Simulation summary

Sr₂CN₂F₂ (P3̄m1, trigonal); GGA-PBEsol; isotropic shear modulus μ (Hill approximation): 17.14 GPa; Hill-averaged Young's modulus: 47.35 GPa; C11: 97.99 GPa; C12: 42.56 GPa; C13: 50.30 GPa
Fe4Co3NiPt4 (Imm2); MACE-MPA-0 (machine-learned potential); isotropic shear modulus μ (Hill approximation): 97.49 GPa; Hill-averaged Young's modulus: 253.4 GPa; maximum zone-centre vibrational frequency of the computational cell: 250.1 1/cm; ΔH_mix relative to FeCoPt (P63/mmc) and FeNiPt (P63/mmc): -0.909 meV atom⁻¹; VRH Poisson's ratio: 0.300; polycrystalline P-wave velocity: 5.099 km/s
Ir₄Co₂Ru₃ (Immm, orthorhombic); PET-OMat-S (machine-learned potential); isotropic shear modulus μ (Hill approximation): 188.6 GPa; Hill-averaged Young's modulus: 458.8 GPa; maximum zone-centre vibrational frequency of the computational cell: 223.4 1/cm; ΔH_mix relative to Ir₄Co₅ (I4/mmm) and Ir₄Ru₅ (I4/mmm): 25.60 meV atom⁻¹; VRH Poisson's ratio: 0.216; polycrystalline P-wave velocity: 5.645 km/s
Mg5S3Te2 (Immm); PET-OMat-S (machine-learned potential); isotropic shear modulus μ (Hill approximation): 38.69 GPa; Hill-averaged Young's modulus: 95.09 GPa; maximum zone-centre vibrational frequency of the computational cell: 316.6 1/cm; VRH Poisson's ratio: 0.229; polycrystalline P-wave velocity: 5.468 km/s; vt (polycrystal): 3.243 km/s
Li₃Ag₄Au₄ (Cm, monoclinic); PET-OMAD-S (machine-learned potential); isotropic shear modulus μ (Hill approximation): 33.77 GPa; Hill-averaged Young's modulus: 90.51 GPa; maximum zone-centre vibrational frequency of the computational cell: 341.2 1/cm; ΔH_mix relative to Li₃Au₈ (C2/m) and Li₃Ag₈ (C2/m): -26.68 meV atom⁻¹; VRH Poisson's ratio: 0.340; polycrystalline P-wave velocity: 3.442 km/s
Bi₁₂SnO₂₀ (I23, cubic); GGA-PBEsol; isotropic shear modulus μ (Hill approximation): 33.89 GPa; Hill-averaged Young's modulus: 85.06 GPa; C11: 122.5 GPa; C12: 25.57 GPa
Ti4Rh5Al (P4/mmm); PET-OMAD-S (machine-learned potential); isotropic shear modulus μ (Hill approximation): 61.82 GPa; Hill-averaged Young's modulus: 167.5 GPa; C11: 285.7 GPa; C12: 120.3 GPa; C13: 169.6 GPa; C33: 244.2 GPa
Cd3Zn2Se2Te3 (Imm2); PET-OMat-S (machine-learned potential); isotropic shear modulus μ (Hill approximation): 16.95 GPa; Hill-averaged Young's modulus: 44.69 GPa; VRH Poisson's ratio: 0.318; polycrystalline P-wave velocity: 3.422 km/s; vt (polycrystal): 1.767 km/s; Debye characteristic temperature from elastic data: 187.8 K
K₂PdTe₂ (Immm, orthorhombic); r²SCAN; isotropic shear modulus μ (Hill approximation): 10.76 GPa; Hill-averaged Young's modulus: 28.21 GPa; VRH Poisson's ratio: 0.311; polycrystalline P-wave velocity: 2.967 km/s; vt (polycrystal): 1.556 km/s; Debye characteristic temperature from elastic data: 161.8 K
TaTi₃V₆Cu₂ (R3m, rhombohedral); PET-OMAD-S (machine-learned potential); isotropic shear modulus μ (Hill approximation): 58.47 GPa; Hill-averaged Young's modulus: 155.7 GPa; maximum zone-centre vibrational frequency of the computational cell: 354.6 1/cm; ΔH_mix relative to Ti₂V₃Cu (R3̄m) and Ta₂V₃Cu (R3̄m): 1.683 meV atom⁻¹; VRH Poisson's ratio: 0.331; polycrystalline P-wave velocity: 5.567 km/s
PdCu₄ (I4/m, tetragonal); EAM (force field); isotropic shear modulus μ (Hill approximation): 30.61 GPa; Hill-averaged Young's modulus: 84.82 GPa; C11: 156.8 GPa; C12: 98.90 GPa; C13: 115.6 GPa; C33: 138.2 GPa
ordered Mg₀.₅Zn₀.₅Te (Pmn2₁, orthorhombic); r²SCAN; isotropic shear modulus μ (Hill approximation): 18.32 GPa; Hill-averaged Young's modulus: 48.12 GPa; VRH Poisson's ratio: 0.314; polycrystalline P-wave velocity: 3.819 km/s; vt (polycrystal): 1.990 km/s; Debye characteristic temperature from elastic data: 211.1 K
SrCuSb (P63/mmc); PET-OMat-S (machine-learned potential); isotropic shear modulus μ (Hill approximation): 31.49 GPa; Hill-averaged Young's modulus: 77.20 GPa; VRH Poisson's ratio: 0.226; polycrystalline P-wave velocity: 3.941 km/s; vt (polycrystal): 2.345 km/s; Debye characteristic temperature from elastic data: 259.7 K [measured: shear modulus = 35 GPa (polycrystal, 99% dense, 295 K, sing-around ultrasonics), Young's modulus = 85 GPa (polycrystal, 99% dense, 295 K, sing-around ultrasonics), longitudinal speed of sound = 4.237 km/s (polycrystal, 295 K, ultrasonic pulse), transverse speed of sound = 2.5 km/s (polycrystal, 295 K, ultrasonic pulse), Debye temperature = 279 K (polycrystal, from elastic constants, from room-temperature ultrasonic sound velocities)]
ordered Al₀.₅Ga₀.₅P₀.₂₅As₀.₅Sb₀.₂₅ (P1, triclinic); GFN1-xTB (tight binding); isotropic shear modulus μ (Hill approximation): 28.43 GPa; Hill-averaged Young's modulus: 74.30 GPa; maximum zone-centre vibrational frequency of the computational cell: 388.5 1/cm; ΔH_mix relative to Ga₄PAs₂Sb (I4̄) and Al₄PAs₂Sb (I4̄): -35.45 meV atom⁻¹; VRH Poisson's ratio: 0.307; Vickers hardness predicted by an empirical model: 4.293 GPa
Al₂WO₆ (P3̄1m, trigonal); PET-OMAD-S (machine-learned potential); isotropic shear modulus μ (Hill approximation): 167.1 GPa; Hill-averaged Young's modulus: 410.0 GPa; C11: 445.9 GPa; C12: 141.3 GPa; C13: 165.7 GPa; C33: 413.5 GPa
NaLiMgZrSe₄ (P2/m, monoclinic); MACE-MPA-0 (machine-learned potential); isotropic shear modulus μ (Hill approximation): 23.54 GPa; Hill-averaged Young's modulus: 59.62 GPa; maximum zone-centre vibrational frequency of the computational cell: 268.4 1/cm; ΔH_mix relative to Na₂MgZrSe₄ (P2/m) and Li₂MgZrSe₄ (P2/m): 16.17 meV atom⁻¹; VRH Poisson's ratio: 0.267; polycrystalline P-wave velocity: 4.158 km/s